Simulation summary

Mg2Pb4S3Se3 [Cm]
functional: GGA-PBEsol
hole effective mass (harmonic mean over directions): 0.506 m_0
polycrystalline shear modulus in the Voigt-Reuss-Hill approximation: 28.76 GPa
VRH Young's modulus: 74.38 GPa
ν (Hill average): 0.293
polycrystalline P-wave velocity: 3.775 km/s

tetragonal AlAuMo [I4mm], with the lattice vectors of NbAuAl
functional: r²SCAN
(ρλ)_ab: 10.81 10⁻¹⁶ Ω m²
ρ<sub>0λ</sub> along c: 24.14 10⁻¹⁶ Ω m²

C49 Si<sub>2</sub>Zr
functional: r2SCAN+SOC
atomic volume: 16.7 Å3/atom
experiment: volume 16.71 Å³/atom (diffraction)

trigonal Pb<sub>5</sub>S<sub>5</sub>SnTe [P3m1]
functional: GGA-PBEsol
lowest optical phonon frequency at Γ (imaginary shown as negative): 23.80 1/cm

rhombohedral C<sub>5</sub>N<sub>4</sub> [R3c], at a pressure of 1 GPa
functional: MACE-MPA-0+D3(BJ) (machine-learned potential)
atomic volume: 14.5 Å3/atom

orthorhombic InMg<sub>4</sub>Pd<sub>2</sub>Sr [Immm]
functional: GGA-PBEsol
formation energy from the elements: -0.44 eV per atom

tetragonal AuFe<sub>2</sub>Ni<sub>3</sub> [P4/mmm]
functional: MS-PBEl
mean density of states in a window of roughly ±0.2 eV centred on E<sub>F</sub>: 0.771 states/eV per atom
spin polarization near E<sub>F</sub>: -61.12 %
largest on-site spin moment: 2.858 μ_B

cubic ordered Cd<sub>0.75</sub>Zn<sub>0.25</sub>O [P-43m]
functional: AM05
formation energy from the elements: -1.11 eV per atom